Calculated properties

Calculations on Re substituting for Ge in Ag2CdGeS4 [Pmn21] (1 in 4) with DFT-r2SCAN yield a cell length a of 7.830 Å, a b of 7.078 Å, a unit-cell edge length c of 6.652 Å, an average of the 4 shortest interatomic distances from the doping site of 2.243 Å and a lattice volume change on a per-atom basis of 0.227 %. Calculations on a (110) slab of MgInSnBi (about 7 Å thick (on the ordered crystal's own axes), with Pb for the outermost In) with HSE03 yield a calculated VBM–CBM gap of 0.00 eV. Calculations on HfZr5In6 [Immm, #71] with r2SCAN+SOC yield an electronic density of states near the Fermi level (within about 0.4 eV) of 0.604 states/eV per atom. With DFT-r2SCAN, we obtain for Se_Bi (4-fold site) in IrBi3O7 [Cmcm, #63] (1 in 12) (remark: doubtful: the cell's symmetry or starting geometry may have kept it from a lower structure) an electronic density of states near the Fermi level (within about 0.4 eV) of 0.352 states/eV per atom. With DFT-r2SCAN, we obtain for YPd4P2 [P42/mnm, #136] a cell length a of 7.668 Å and a unit-cell edge length c of 3.807 Å. Calculations on a (001) slab of TiCo (about 8 Å thick) with DFT-PBEsol yield an electronic density of states near the Fermi level (within about 0.2 eV) of 0.897 states/eV per atom. Calculations on the (1 0 1) RhCu surface [I41/amd, #141] (9.9 Å film) with DFT (LDA) (remark: doubtful: it includes the strain energy of another functional's geometry) yield a surface energy of 2.67 J m⁻². With SOGGA, we obtain for Pt substituting for Nb in A15 Nb3Sn [Pm-3n] (1 in 24) (remark: doubtful: it includes the strain energy of another functional's geometry) a substitutional energy of -1.14 eV. With MACE-MPA-0 (machine-learned potential), we obtain for Zr4Ir4Cu4AlGa3 [P-43m, #215] an average volume per atom of 15.9 Å³ per atom. With DFT-HSE06, we obtain for the (10-10) surface of Sc2Co3Ga [P63/mmc] (4.3 Å film) a work function Φ of 3.34 eV. With DFT (LDA), we obtain for the (1 1 0) MgHgTe2 surface [I-42d, #122] (6.8 Å film) (remark: doubtful: it includes the strain energy of another functional's geometry) a surface energy of 0.34 J m⁻². With DFT-PBEsol, we obtain for the (10-11) Ta3C2 surface [R-3c, #167] (9.0 Å film) a work function Φ of 3.74 eV. With DFT-PBEsol, we obtain for K2TaNbO6 [Fm-3m, #225] a Θ_D (elastic) of 650.4 K. Calculations on Bi2CN17 [P1, #1] (close pair) with DD-r2SCANH yield a calculated width of the largest electronic gap close to E_F of 2.251 eV, a calculated energy gap between occupied and unoccupied states of 2.251 eV, a net magnetic moment of the simulation cell (spin only) of 2 Bohr magnetons and a maximum local spin moment of 0.519 Bohr magnetons. Calculations on Ce substituting for Ca in orthorhombic CaTiO3 [Pnma] (1 in 8) with DFT-HSE06 (remark: doubtful: the moment doesn't fit the electron count, so bands are partly filled on this k-mesh) yield a calculated width of the largest electronic gap close to E_F of 2.620 eV, a calculated energy gap between occupied and unoccupied states of 0.000 eV, a net magnetic moment of the simulation cell (spin only) of 1.25 Bohr magnetons and a maximum local spin moment of 0.934 Bohr magnetons. Experiment gives undoped CaTiO3 (orthorhombic perovskite, Pnma) a band gap of 3.46 eV. With DFT-r2SCAN, we obtain for the (0 1 0) RbBa2TaO5 surface [Immm, #71] (12.9 Å film) a calculated VBM–CBM gap of 2.35 eV. Calculations on neutral V_Al (next to 8 Ag and 4 Al) in Ag6Al5 [Cm, #8] (33-atom cell, Al-rich) with DFT-PBEsol yield an E_form of 0.81 eV. With DFT-PBEsol, we obtain for the (100) surface of Sn5SSe4 [C2/m] (6.0 Å film) a surface energy of 0.39 J m⁻². With optPBE-vdW, we obtain for the (100) surface of CsRbSb2S4 [C2] (11.8 Å film) a CBM depth below vacuum of 3.08 eV. Calculations on the (1 1 0) K2LiInAs2 surface [Cmce, #64] (4.9 Å film) with DFT-PBEsol yield an ionization potential of 3.29 eV. With vdW-DF2, we obtain for a neutral Ti vacancy (15-fold site) in Ti3Ni2Si3 [Cmcm] (48-atom cell, from the pure elements) (remark: doubtful: it includes the strain energy of another functional's geometry) an E_form of 2.43 eV. With DFT-HSE06, we obtain for In_Ga (site 2 of 4) in Ga4AlP3Sb2 [Cm, #8] (1 in 12) a calculated width of the largest electronic gap close to E_F of 1.105 eV and a calculated energy gap between occupied and unoccupied states of 1.105 eV. Calculations on CaAuAl2 [Cmcm, #63] with DFT-r2SCAN yield a cell length a of 4.335 Å, a b of 10.47 Å, a unit-cell edge length c of 7.076 Å, a D_calc of 6.016 g/cm3, a mean NN distance of 2.716 Å and a minimum distance between any two atoms of 2.632 Å. With DFT-r2SCAN, we obtain for the (1 0 0) Mg2MnSe3 surface [Imm2, #44] (8.4 Å film) (remark: not the ground state) a net magnetization of 0.83 Bohr magnetons per atom. Calculations on BaCa3Sr4Cd8 [R3m, #160] with DFT-PBEsol (remark: doubtful) yield an electronic density of states near the Fermi level (within about 0.4 eV) of 0.809 states/eV per atom. Calculations on the (11-20) RhCoCu2Al6 surface [P3m1, #156] (4.1 Å film) with DFT-PBEsol (remark: doubtful) yield an electronic density of states near the Fermi level (within about 0.2 eV) of 0.640 states/eV per atom. Calculations on Pb_Ba (site 2 of 2) in Ba2BiNbO6 [C2/c, #15] (1 in 8) with DFT-HSE06 yield a calculated width of the largest electronic gap close to E_F of 3.914 eV and a calculated energy gap between occupied and unoccupied states of 3.914 eV. Experiment gives Ba2BiNbO6 (double perovskite, R-3) a band gap of 2.8 eV (film, 300 K, UV-vis-NIR absorption). Calculations on a (100) slab of IrNi4 (about 8 Å thick ({310} on the underlying cubic axes)) with DFT-PBEsol yield an electronic density of states near the Fermi level (within about 0.2 eV) of 1.681 states/eV per atom, a spin polarization near E_F of -24.46 % and a maximum local spin moment of 0.708 Bohr magnetons. With DFT-PBEsol, we obtain for rhombohedral La2CoMnO6 an electronic density of states near the Fermi level (within about 0.2 eV) of 0.529 states/eV per atom, a spin polarization near E_F of -84.61 %, an isotropic shear modulus μ (Hill approximation) of 44.80 GPa, a Hill Young's modulus E_H of 124.1 GPa, an elastic tensor component C11 of 241.3 GPa and an elastic tensor component C12 of 167.1 GPa. With r2SCAN+D3(BJ)-ATM, we obtain for Te substituting for Se in Cs2NbSeCl5 [I4mm] (1 in 4) a substitutional energy of 0.95 eV. Calculations on O substituting for F (3-fold site) in KMnF3 [Pnma] (8.33% O) with optB88-vdW (remark: not the ground state) yield a net magnetic moment of the simulation cell (spin only) of 19 Bohr magnetons and a maximum local spin moment of 4.546 Bohr magnetons. Calculations on Al4GeSiO10 [Amm2] with vdW-DF-C09 yield a calculated width of the largest electronic gap close to E_F of 4.519 eV and a calculated energy gap between occupied and unoccupied states of 4.519 eV.